Computed values

Q: What does r²SCAN give for B1 lithium hydride (remark: of the electrons alone, at long wavelengths)?
A: The refr. index is 1.97 and the n_max − n_min is 0.000.
In the lab, LiH (Fm-3m) shows a refractive index of 1.9847 (at 589.2 nm, 298 K, prism refraction).

Task: estimate the BLYP result for orthorhombic dysprosium ferrite (remark: of the electrons alone, at long wavelengths).
Answer: refr. index 3.45 and n_max − n_min 0.206
Experiment gives it a size of the birefringence of 0.034 (orthorhombic perovskite, at 633 nm).